DFT results

Calculations on Sc incorporated on the Y sublattice (Sc_Y) in YB2C2 (P4/mbm, no. 127) (on 1 of 8 sublattice sites) with LAK yield a density of states within about 0.4 eV of the Fermi energy of 0.170 states/eV per atom.
Calculations on Ni2GaAs (Pmc21, no. 26) with DFT-PBE (remark: without LO-TO splitting) yield a highest optical phonon frequency at Γ of 267 1/cm.
Calculations on the SrFe2As2 (101) surface (I4/mmm, no. 139) (d_slab = 3.8 Å) with WC (remark: doubtful: it includes the strain energy of another functional's geometry) yield a surface energy per unit area of 1.37 J/m2.
Calculations on Mg2CdZn3O6 (Cm) with SevenNet-l3i5 (machine-learned potential) yield a K0 of 117 GPa.
With DFT-PBE, we obtain for the Ag3Sn (100) surface (Pmmn, no. 59) (d_slab = 4.7 Å) a density of states within about 0.2 eV of the Fermi energy of 0.488 states/eV per atom.
Calculations on the ordered PbS0.6Se0.4 (010) surface (Immm, no. 71) (d_slab = 12.2 Å) with DFT-PBEsol (remark: doubtful: it includes the strain energy of another functional's geometry) yield a surface energy per unit area of 0.23 J/m2.
Calculations on SnGeTe2 (Pm) with DFT-PBE yield a calculated widest gap in the density of states around EF of 0.259 eV and a calculated energy gap between occupied and unoccupied states of 0.259 eV.
With DFT-PBEsol, we obtain for a neutral Sc monovacancy (V_Sc) (6-fold site) in Y2Sc2AlPN4 (Imm2, no. 44) (30-atom supercell) (remark: doubtful) a calculated widest gap in the density of states around EF of 0.579 eV.
With DFT-PBEsol, we obtain for Ge2Sn6PO15 (Pmm2, no. 25) a calculated energy gap between occupied and unoccupied states of 0.000 eV.
With HSE06@PBE, we obtain for the (001) surface of AgReO4 (I41/a) (8.5 Å film) a calculated Eg^dir of 3.842 eV.
Calculations on Cu6In3AlGa2O12 (P-31m, no. 162) with DFT-PBE yield an excess enthalpy over a mechanical mixture of P-3m1 Cu2InGaO4 and P-3m1 Cu2InAlO4 of -0.623 meV per atom.
With LAK, we obtain for ScInO3 (R3c, no. 161) a directionally averaged hole effective mass (harmonic mean) of 2.041 m0.
Calculations on a neutral O monovacancy (V_O) (site 3 of 3) in Ru3IrO8 (C2/m, no. 12) (supercell size: 24 atoms, reference: pure elements) with DFT-PBE yield a formation energy of 3.59 eV.
With RPBE, we obtain for the Ge2Si (100) surface (Pmn21, no. 31) (d_slab = 7.8 Å, hydrogen termination) an ionization energy of 4.47 eV.
Calculations on a (001) slab of VO2(R) (d_slab = 5.6 Å) with DFT-PBEsol yield a vacuum work function of 4.81 eV. When VO2 (P21/c) is measured, the work function is 4.81 eV.
Calculations on the Si (001) surface (d_slab = 9.6 Å, hydrogen termination) with HSE06@PBE yield a calculated electronic band gap of 1.99 eV. Experiment gives bulk Si (diamond cubic, Fd-3m) a band gap of 1.1 eV.
With HSE06@PBE, we obtain for ordered Ge1.5Si1.5N4 (R3, no. 146) a calculated widest gap in the density of states around EF of 4.451 eV and a calculated energy gap between occupied and unoccupied states of 4.451 eV.
With HSE06@PBE, we obtain for CdHgZnTe3 (Imm2, no. 44) a calculated Eg^dir of 0.846 eV.
With DFT (LDA), we obtain for a freestanding sheet of HfZr2Se6 (P-31m, no. 162) (number of layers: 1) a conduction band minimum below the vacuum level of 5.41 eV.
Calculations on the C11b WSi2 (001) surface (d_slab = 15.6 Å) with DFT (LDA) yield a surface energy per unit area of 2.85 J/m2.
Calculations on the ordered GaP0.25As0.75 (010) surface (Cm, no. 8) (d_slab = 10.1 Å) with DFT (LDA) yield a calculated Eg^dir of 0.889 eV. In the lab, GaP0.25As0.75 (alloy, F-43m) shows a band gap of 1.72 eV (film, photoluminescence).
With DFT-PBEsol, we obtain for a neutral Sn monovacancy (V_Sn) (site 2 of 2) in Sn2Si7C (P1, no. 1) (supercell size: 30 atoms, reference: pure elements) a formation energy of 1.10 eV.
Calculations on the Pd (111) surface (d_slab = 17.9 Å) with rSCAN (remark: doubtful: it includes the strain energy of another functional's geometry) yield a surface energy per unit area of 1.49 J/m2. In the lab, Pd (fcc, Fm-3m) shows a mean surface energy of 2.1 J/m².
Calculations on the Li5Bi (10-10) surface (R32, no. 155) (d_slab = 7.6 Å) with DFT-PBEsol yield a calculated electronic band gap of 0.00 eV.
With DFT-PBEsol, we obtain for MgCdGe2P4 (I-4, no. 82) a density of 3.829 g cm⁻³, a mean NN distance of 2.382 Å, an a of 5.734 Å, a c lattice constant of 10.71 Å, a mean nearest-neighbour (NN) distance of cadmium for a coordination number of 4 of 2.549 Å and a mean nearest-neighbour (NN) distance of magnesium for a coordination number of 4 of 2.521 Å.
With HSE06@PBE, we obtain for the B3 AlP (110) surface (d_slab = 3.9 Å) a calculated Eg^dir of 3.231 eV. When bulk AlP (zincblende, F-43m) is measured, the smallest direct gap is 3.62 eV (300 K, excitonic gap, photoluminescence).
With DFT-PBE, we obtain for the Ga2AlAs3 (11-20) surface (P3m1, no. 156) (d_slab = 10.2 Å) a mean NN distance of 2.474 Å, a distance between the top and bottom atomic planes of the slab of 8.634 Å and a shortest interatomic distance of 2.445 Å.
Calculations on the Si2CGe (100) surface (Pmn21, no. 31) (d_slab = 11.7 Å) with DFT-PBE yield a density of states within about 0.2 eV of the Fermi energy of 0.101 states/eV per atom.
Calculations on ordered ZnTe0.5Se0.5 (P-4m2, no. 115) with DFT-PBEsol yield a mean atomic volume of 25.1 Å³/atom.
With DFT-HSE06, we obtain for La incorporated on the Ba sublattice (La_Ba) in B1 BaS (dopant: La, 25%) a calculated widest gap in the density of states around EF of 2.141 eV and a calculated energy gap between occupied and unoccupied states of 0.000 eV. In experiments on undoped BaS (NaCl type, Fm-3m), the band gap is 3.81 eV (single crystal, 2 K, indirect, X conduction band to Γ valence band).
With DFT-PBE, we obtain for the (110) surface of rutile GeO2 (P42/mnm) (12.5 Å film) (remark: doubtful: it includes the strain energy of another functional's geometry) a surface energy per unit area of 0.80 J/m2.
With DFT-r2SCAN, we obtain for LiMnNbO4 (P4322, no. 95) a largest local magnetic moment (spin contribution) of 4.490 μB.